Computed values

Ba3HfSn2O9 (#123), +1% uniaxial strain along [110] | PBEsol | elastic strain energy 0.952 meV/atom | uniaxial tensile stress (negative in compression) 2.384 GPa
La2Tl2V3O10 (#139) | PBE+U | V/N 14.2 Å^3/atom
MgCdSSe (#156), +1.2% uniaxial strain along [11-20] | PBEsol | V/N 25.5 Å^3/atom
CsRb2Ni2F9 (#194) | r2SCAN | largest local magnetic moment (spin contribution) 1.010 μ_B
CsLaSn2O6 (#121) | MACE-MPA-0 (machine-learned potential) (remark: without LO-TO splitting) | highest optical phonon frequency at Γ 636 cm⁻¹
ScAl3N4 (#221), +2% uniaxial strain along [110] | GW (G₀W₀@PBE) | calculated bandgap energy 3.40 eV
4H-SiC (P63mc), -0.8% biaxial strain in the (0001) plane | GFN1-xTB (tight binding) | V/N 11.1 Å^3/atom [expt.: unstrained SiC (R3m): volume 10.34 Å³/atom (diffraction)]
Co3NiSi8 (#12), +1.5% biaxial strain in the (100) plane | r2SCAN | V/N 12.8 Å^3/atom
zinc-blende aluminum antimonide, +3% uniaxial strain along [001], other dimensions held | GW (G₀W₀@PBE) | calculated bandgap energy 1.62 eV [expt.: unstrained AlSb (zincblende, F-43m): band gap 1.6 eV (0 K)]
rock-salt potassium fluoride, +3.6% biaxial strain in the (111) plane | PBE | total (electronic + ionic) dielectric constant 7.3 [expt.: unstrained KF (NaCl type, Fm-3m): static permittivity 5.5 (infrared reflectivity oscillator fit)]
VSnSe4 (#164) | LDA | net magnetic moment μ 0.18 μB/atom
HfO2 (hafnium oxide) (#137) | MACE-MPA-0 (machine-learned potential) | V/N 11.3 Å^3/atom [expt.: HfO2 (P21/c): volume 11.53 Å³/atom (diffraction)]
Mn2Sb (dimanganese antimonide) (#129), spins alternating (100) planes | PBEsol | V/N 14.8 Å^3/atom [expt.: Mn2Sb (P4/nmm): volume 18.17 Å³/atom (diffraction)]
AgIr3Ni2 (#156) | RPBE | D(E) averaged from about 0.2 eV below to about 0.2 eV above EF 1.287 states/eV per atom | spin polarization P close to the Fermi level -23.78 % | largest local magnetic moment (spin contribution) 0.840 μ_B
TeSe11 (#5) | LDA | calculated bandgap energy 0.26 eV
NiCu8Sn3 (#119) | PBEsol | length of lattice vector a 4.249 Å | c 18.21 Å | mass density 9.327 g/cm³ | mean nearest-neighbour (NN) spacing 2.598 Å
SnGeSi2O8 (#6), +2.4% uniaxial strain along [001], other dimensions held | r2SCAN | harmonic mean of the directional hole effective masses 1.476 m_0 | elastic strain energy 5.596 meV/atom | uniaxial tensile stress (negative in compression) 8.570 GPa
ZrMo2O8 (zirconium molybdate) (#164), -0.75% biaxial strain in the (0001) plane | HSE06@PBE | calculated lowest direct band-gap energy E_dir 4.984 eV
Cu6Sn5 (C2/c) | r2SCAN | shortest Cu–neighbor distance in the first coordination shell 2.518 Å | d_max from Cu to its first coordination shell 2.849 Å
TiSiC2 (#156) | PBEsol | V/N 11.5 Å^3/atom
rock-salt indium arsenide | LDA (remark: without LO-TO splitting) | highest optical phonon frequency at Γ 129 cm⁻¹ [expt.: InAs (F-43m): highest zone-centre phonon 217 cm⁻¹ (at room temperature, by Raman scattering)]
ZB indium phosphide, +2% uniaxial strain along [111], other dimensions held | HSE06 | calculated bandgap energy 1.11 eV [expt.: unstrained InP (F-43m): band gap 1.41 eV]
HfSnTe4, isolated sheet | PBE | mean nearest-neighbour (NN) spacing 2.908 Å | vertical distance between the top and bottom atoms 3.550 Å | length of lattice vector a 3.979 Å | cell length b 7.244 Å | mean Te-site bond distance (CN = 3) 2.948 Å
CdZnSeS (#25), -2% biaxial strain in the (001) plane | GW (G₀W₀@PBE) | calculated bandgap energy 1.60 eV [expt.: Cd0.5Zn0.5S0.5Se0.5 (wurtzite, P63mc): band gap 2.45 eV (film, 300 K, optical transmission)]